Calculated properties

Compound & Symmetry & Functional & Result & expt. \\
\hline
alpha-Eu$_{2}$GeS$_{4}$ & - & HSE & theoretical band gap 2.03 eV & - \\
Mg3Zn2Sn & P4/mmm & r²SCAN & wavelength (dip in reflectance) 560 nm; reflectance (dip in reflectance) 72 % & - \\
ScAl2B28 & P1 & r²SCAN & mean Bader basin volume (Sc) 10.2 Å³; mean Bader basin volume (Al) 5.1 Å³; mean Bader basin volume (B) 8.0 Å³ & - \\
tetragonal Mn-Ir-Al compound MnIr$_{3}$Al$_{2}$ & P4/mmm & r²SCAN & largest spin moment within a sphere 3.90 μB & - \\
La6Se5S & C2/m & r2SCAN+rVV10 & plasma frequency 4.18 eV; rms Fermi velocity 5.47 ×10⁵ m/s; resistivity times mean free path 16.4 ×10⁻¹⁶ Ω m²; lowest plasma frequency 3.82 eV; highest plasma frequency 4.41 eV; resistivity times mean free path along best axis 15.0 ×10⁻¹⁶ Ω m² & - \\
Y2CoPdAl4 & Amm2 & r²SCAN & resistivity times mean free path along worst axis 23.2 ×10⁻¹⁶ Ω m² & - \\
monoclinic Cr1 P2 Rb1 Se7 & C2 & r2SCAN+rVV10 & formation energy -0.53 eV per atom & - \\
monoclinic ordered Hf$_{2}$In$_{0.5}$Al$_{0.5}$ & C2/m & r²SCAN & wavelength (dip in reflectance) 450 nm; reflectance (dip in reflectance) 48 % & - \\
tetragonal barium tin phosphide Ba$_{4}$SnP$_{4}$ & P4$_{2}$/nmc & r2SCAN+rVV10 & energy above hull 32 meV/atom; cohesive energy 4.06 eV/atom; density 4.45 g/cm³; formation energy with spin-orbit coupling -1.112 eV/atom & - \\
trigonal potassium tin vanadium chloride KSnVCl$_{6}$ & P312 & r2SCAN+U+rVV10 & site moments (V) 1.80 μB & - \\
rhombohedral Se2 Te1 & R$\bar{3}$m & r2SCAN+rVV10 & mean electron effective mass 0.10 electron masses & - \\
orthorhombic cesium zinc scandium telluride CsZnScTe$_{3}$ & Cmcm & r2SCAN+rVV10 shifted to the HSE06 gap & refractive index at 589 nm (along a) 3.22; refractive index at 589 nm (along b) 2.75; refractive index at 589 nm (along c) 3.32 & - \\
tetragonal Zr-Pd-Zn compound Zr$_{3}$PdZn$_{2}$ & P4mm & r²SCAN & interband ε2 (0.5 eV) 49; interband ε2 (0.75 eV) 31; interband ε2 (1 eV) 38; interband ε2 (1.25 eV) 32; interband ε2 (1.5 eV) 32; interband ε2 (2 eV) 23 & - \\
orthorhombic Cu1 O3 Si1 & Pmma & HSE & theoretical least direct gap 4.32 eV & Cu1 O3 Si1 (dehydrated dioptase, R-3): band gap = 3.52 eV (powder, 300 K, UV-VIS reflectance) \\
monoclinic C1 Ca2 Mn2 Si2 & C2/m & r²SCAN & states at the Fermi level per eV per atom of its element (Ca 3d) 0.12; states at the Fermi level per eV per atom of its element (Mn 3d) 0.35; states at the Fermi level per eV per atom of its element (Si 3p) 0.080; states at the Fermi level per eV per atom of its element (C 2p) 0.090 & - \\
orthorhombic hafnium ruthenium silicide HfRuSi & Ima2 & r²SCAN & volume 15.5 Å³ per atom & - \\